Simulation summary

Ti3NbFe8Sn4 [Pm-3m]; DFT-r2SCAN; formation energy per atom: -0.10 eV atom⁻¹
Mg3WO6 [No. 14]; r2SCANh; theoretical lowest direct bandgap: 4.53 eV; theoretical Eg (with SOC): 4.43 eV; volumetric mass density: 5.79 g/cm^3; formation energy with respect to competing phases: 65 meV atom⁻¹
InAlTe2 [No. 160]; r2SCAN+rVV10; shear modulus μ: 15 GPa; E-modulus: 38 GPa
KGaTe2 [I-42d]; r2SCANh; theoretical energy band gap: 2.33 eV
Cu2FeRh3O7 [No. 160]; r2SCAN+U; volumetric mass density: 6.70 g/cm^3; formation energy with respect to competing phases: 29 meV atom⁻¹
SiBCP [No. 160]; DFT-HSE06; theoretical energy band gap: 1.48 eV
Nb3V2Ge [No. 11]; DFT-r2SCAN; volume per atom: 16.1 A^3/atom
Y2PtAs2 [P63mc], compare: mixture; RPBE; volume V from the Hammer–Hansen–Nørskov functional (RPBE): 22.92 A^3/atom; RPBE formation energy: -1.287 eV atom⁻¹
Sn2VO6 [No. 14]; r2SCAN+U+rVV10; volumetric mass density: 6.32 g/cm^3; formation energy with respect to competing phases: 24 meV atom⁻¹
Ca3Pm3Tl2ON [No. 99], (100) facet; r2SCAN+rVV10; surface energy γ: 1.13 J m-2
Mg4Nb2O9 [P-3c1]; DFT-r2SCAN; volumetric mass density: 4.39 g/cm^3; formation energy with respect to competing phases: -16 meV atom⁻¹; atomization energy per atom: 6.02 eV atom⁻¹
Cr4Si3 [No. 23]; DFT-r2SCAN; volume per atom: 12.9 A^3/atom
Sr5GeP2 [No. 15]; PET-MAD, harmonic, on a structure that the potential relaxed and DFT didn't; minimum optical mode frequency at Γ from a machine-learning force field (MLFF, imaginary modes negative): -21 cm-1; MLIP highest zone-center phonon frequency without the non-analytical correction: 241 cm-1; phonon ω_min over cell-doubling q (ML potential, < 0 if imaginary): -21 cm-1; MLIP minimum phonon frequency ω_min (negative if imaginary, otherwise 0): -21 cm-1; phonon ω_max (MLIP): 251 cm-1
SrBiNbO5 [Cm]; DFT-r2SCAN; magnetic moment: 0.00 μB per atom
Cs4(CN)I3 [No. 8]; diffusion Monte Carlo on cohesion (with LDA's fixed nodes); DMC cohesive energy: 3.53 eV atom⁻¹
SnCF8 [No. 111]; r2SCAN+rVV10; magnetic moment: 0.00 μB per atom
Al3Sn2F17 [No. 15]; DFT-r2SCAN; average voltage vs. Li down to 1.5 V: 3.15 V; specific capacity for lithium down to 1.5 V: 334 mAh/g; volume change on Li uptake down to 1.5 V: 13 %
PtIr2O6 [No. 136]; DFT-r2SCAN; Fermi-level density of states: 0.30 per eV per atom
Ba8Cu3Nb5O24 [Amm2], double counting: fixed, bands: pbesol, kelvin: 600; PBEsol+DMFT at 600 K with a fixed double counting; spectral weight on magnetic ions normalised to the total at the poorer edge of the DMFT energy gap, assigned 0 if there is no gap or a broad band sets it: 0.00 %
MnCo2Ir [No. 129]; DFT-r2SCAN; magnetic moment: 2.01 μB per atom
V2O5 (vanadium pentoxide) [No. 11]; r2SCAN+rVV10; volume per atom: 12.6 A^3/atom; vs lab value: V2O5 (Pmmn): volume = 12.91 Å³/atom (diffraction)
ScNi [No. 221]; RPA on RPBE's orbitals, for r2SCAN's lowest face; surface energy in the random phase approximation: 1.59 J m-2
ZnFeInO4 [No. 187]; r2SCAN+U; volumetric mass density: 6.00 g/cm^3; formation energy with respect to competing phases: 11 meV atom⁻¹
Co2GeTe5 [P63/mmc]; r2SCAN+rVV10 (remark: the magnetic order is undecided); maximum local moment m_max: 0.53 μ_B; magnetization: 0.00 T; magnitude of the spin polarization at the Fermi level: 0.00 %; E(lowest non-FM order) − E(FM): 0.0 meV per magnetic atom
NbMnP [No. 62]; DFT-PBEsol; formation energy per atom: -0.92 eV atom⁻¹
SrCuCrF6 [No. 2]; r2SCAN+U (remark: the magnetic order is undecided); maximum local moment m_max: 2.36 μ_B; magnetization: 0.29 T; E(lowest non-FM order) − E(FM): 0.0 meV per magnetic atom
NaSbF6 (sodium hexafluoroantimonate) [No. 148]; DFT-HSE06; theoretical energy band gap: 7.79 eV
TiNi (nitinol) [No. 157]; DFT-PBEsol; volume per atom: 13.1 A^3/atom; vs lab value: TiNi (P21/m): volume = 13.69 Å³/atom (diffraction)
MgBO2F [No. 29]; G₀W₀@r2SCAN, before the exciton; theoretical Eg (G0W0, no excitonic correction): 9.82 eV
Ag2SnTe3 [No. 164]; r2SCAN+rVV10; volumetric mass density: 6.54 g/cm^3; formation energy with respect to competing phases: 111 meV atom⁻¹; atomization energy per atom: 2.93 eV atom⁻¹; Fermi-level density of states: 0.33 per eV per atom
Cs2Te (cesium telluride) [No. 122], (112) facet; r2SCAN+rVV10; surface energy γ: 0.19 J m-2
Li2CoP4O12 [P2/c]; DFT-HSE06; theoretical energy band gap: 5.05 eV